DFT results

1. rhombohedral MgIn2SnO6 (#146): HSE06 volume 11.9 Å³ per atom
2. orthorhombic RbKC2O2 (#63): PBEsol volume 17.0 Å³ per atom
3. tetragonal YCoRhB2C (#119): r2SCAN volume 11.4 Å³ per atom
4. monoclinic Nb4Co3PtGe4 (#6): PBEsol volume 14.2 Å³ per atom
5. Hf3Si (Pm-3m): PET-OMAD-S (machine-learned potential) volume 18.8 Å³ per atom
6. triclinic CrAu8Ag2 (#2): PET-OMat-S (machine-learned potential) (remark: not the ground state) volume 17.6 Å³ per atom
7. monoclinic Zn4SbP3I4 (#8): rev-vdW-DF2 volume 28.9 Å³ per atom
8. orthorhombic Ag3Cu2Pt2 (#69): MACE-MPA-0 (machine-learned potential) volume 15.5 Å³ per atom
9. orthorhombic CsAu2P (#63): PET-MAD-S 1.6 (machine-learned potential) volume 31.1 Å³ per atom
10. rhombohedral SrGeH6 (#166): PBEsol+D3 volume 9.8 Å³ per atom
11. rhombohedral RbTbS2 (#166): r2SCAN volume 27.7 Å³ per atom; vs observed: volume 27.48 Å³/atom (293 K, diffraction)
12. tetragonal Ta3W4Mo (#123): PBEsol volume 16.3 Å³ per atom
13. orthorhombic LiS (#69): vdW-DF3-opt1 volume 20.5 Å³ per atom
14. RbAuC2 (P4/mmm): PBEsol volume 25.7 Å³ per atom
15. monoclinic LuWO4 (#15): PBEsol volume 11.6 Å³ per atom
16. trigonal HfSn2Se6 (#162): SevenNet-l3i5+D3(BJ) (machine-learned potential) volume 25.7 Å³ per atom
17. monoclinic Nb3WMo6 (#11): r2SCAN volume 16.3 Å³ per atom
18. orthorhombic VNiGe (#62): PET-MAD-S 1.6 (machine-learned potential) volume 12.8 Å³ per atom
19. monoclinic Ca5MgTe5S (#8): SevenNet-l3i5 (machine-learned potential) volume 30.3 Å³ per atom
20. α-Nb2C (#62): r2SCAN volume 14.1 Å³ per atom
21. tetragonal Ca4FeO5 (#87): r2SCAN volume 12.9 Å³ per atom
22. cubic Ba2ZrTaO6 (#225): LDA volume 13.7 Å³ per atom
23. tetragonal Ta4RhGa (#97): r2SCAN volume 16.9 Å³ per atom
24. orthorhombic Ca4Au3Zn (#25): MACE-MPA-0 (machine-learned potential) volume 26.0 Å³ per atom
25. Tl2InWO3F3 (R3): PET-OMat-S (machine-learned potential) volume 20.1 Å³ per atom
26. orthorhombic TaAg3Pt5 (#44): PBEsol volume 15.6 Å³ per atom
27. tetragonal HgTe (#136): MS-PBEl volume 37.3 Å³ per atom; vs observed: HgTe (F-43m): volume 33.50 Å³/atom (diffraction)
28. rhombohedral YHBrI (#160): PET-OMat-S+D3(BJ) (machine-learned potential) volume 23.7 Å³ per atom
29. monoclinic Pd2InSb (#14): r2SCAN volume 19.5 Å³ per atom
30. tetragonal NbRuN (#129): GAM volume 12.1 Å³ per atom
31. orthorhombic BaSr3Ca4Bi4S2 (#38): r2SCAN volume 34.7 Å³ per atom
32. orthorhombic ordered SrSe0.25Te0.75 (#65): r2SCAN volume 36.1 Å³ per atom